Computed values

At the HSE12 level, a sheet of MoTe2 (P-6m2) (1 layer) shows a calculated lowest direct bandgap of 1.627 eV and a hole effective mass (harmonic mean over directions) of 0.530 m0. Experiment gives bulk MoTe2 (P63/mmc) a smallest direct gap of 1.06 eV (spectroscopic ellipsometry).
According to HSE06+D3, an atomically thin sheet of hexagonal BiSeBr (P6$_{3}$mc, hexagonal) (3 layers thick) has a calculated lowest direct bandgap of 1.759 eV. Measurements on BiSeBr (Pnma) find a smallest direct gap of 1.54 eV (film, room-temperature photoluminescence peak).
According to r2SCAN, rhombohedral HgK$_{4}$P$_{2}$(11$\bar{2}$0) (R$\bar{3}$m, rhombohedral) (8.4 Å thick layer) has a calculated lowest direct bandgap of 0.642 eV.
According to LDA, monoclinic Sn$_{4}$HfS$_{9}$Se (Cm, monoclinic) has a calculated lowest direct bandgap of 0.728 eV.